Simulation summary

| crystal | space group | case | theory | mean atomic volume [Å³ per atom] | experiment |
|---|---|---|---|---|---|
| NbNiSi | F-43m | - | DFT-r2SCAN | 15 | - |
| Pd₂GeSi | No. 31 | -1% biaxial strain in the (100) plane | DFT-PBEsol | 15 | - |
| Zr₃HfO₈ | No. 121 | +1.5% biaxial strain in the (110) plane | PET-OMat-S (machine-learned potential) | 12 | - |
| WTiHf₂O₈ | No. 47 | +1.6% uniaxial strain along [100] | DFT-PBEsol | 12 | - |
| vacancy-ordered double perovskite rubidium hexabromotellurate | No. 225 | - | PET-OMat-S (machine-learned potential) | 38 | - |
| TaVO5 | I4mm | at 4 GPa | DFT-PBE | 17 | TaVO5 (Pnma) at ambient pressure: volume 16.19 Å³/atom (diffraction) |
| 4H-silicon carbide | - | +2.4% uniaxial strain along [1-100] | Vashishta (force field) | 10 | unstrained SiC (R3m): volume 10.35 Å³/atom (diffraction) |
| Zn₄CdTe₅ | No. 119 | at 2 GPa | PBE+D4 | 29 | - |
| Al₃Ag | No. 65 | +1.6% uniaxial strain along [010] | EAM (force field) | 17 | - |
| Zn₅CdO₆ | No. 156 | -0.5% biaxial strain in the (0001) plane | PET-OMat-S (machine-learned potential) | 13 | - |
| CoNi4Si10 | R-3m | at 6 GPa | SevenNet-l3i5 (machine-learned potential) | 13 | - |
| GaSc3AlN5 | Cm | - | MS2 | 10 | - |
| HfSi₃C₄ | No. 156 | - | DFT-r2SCAN | 12 | - |
| NbTa₃O₁₀ | No. 6 | +1.2% biaxial strain in the (001) plane | PET-MAD-S 1.6 (machine-learned potential) | 18 | - |
| LaYNb2O8 | C2 | -0.5% uniaxial strain along [010] | r²SCAN+rVV10 | 13 | - |
| Ti₂Si₃C₅ | No. 160 | +3% biaxial strain in the (0001) plane | DFT-r2SCAN | 12 | - |
| Hg₅S₄Se | No. 8 | - | MACE-MPA-0 (machine-learned potential) | 28 | - |
| Zn2SSe | P-6m2 | at 4 GPa | SevenNet-0 (machine-learned potential) | 17 | - |
| Cd₂SeTe | No. 156 | -1.5% biaxial strain in the (0001) plane | PET-OMat-S (machine-learned potential) | 32 | - |
| h-boron nitride | No. 194 | at 3 GPa | r²SCAN+rVV10 | 8 | BN (P63/mmc) at ambient pressure: volume 9.04 Å³/atom (diffraction) |
| ScBN₂ | No. 187 | - | rev-vdW-DF2 | 14 | - |
| AgYOSe | No. 160 | at 12 GPa | DFT-PBEsol | 16 | - |
| SnGe | P63mc | - | DFT-PBEsol | 29 | - |
| Ni₃Co₅Fe₂ | No. 156 | - | DFT-PBEsol | 11 | - |
| B2 MgLi | No. 221 | at 6 GPa | revPBE | 18 | - |
| WSnO₅ | No. 6 | -1.2% uniaxial strain along [001] | SevenNet-l3i5 (machine-learned potential) | 14 | - |
| ZnCuSe₂ | No. 160 | - | PET-OMat-S (machine-learned potential) | 22 | - |
| ZnCdSSe | No. 156 | -2.25% biaxial strain in the (0001) plane | DFT-PBEsol | 23 | - |
| Al₄PAsSb₂ | No. 8 | - | PET-OMAD-S (machine-learned potential) | 25 | - |
| Cr₂ScGe₂ | No. 13 | - | DFT-PBE | 16 | - |
| CsCl-type ZnY | - | - | CHGNet 0.3.0 (machine-learned potential) | 23 | volume 22.56 Å³/atom (diffraction) |
| Hg₂Cd₄SSe₅ | No. 156 | -0.5% uniaxial strain along [0001] | DFT-r2SCAN | 29 | - |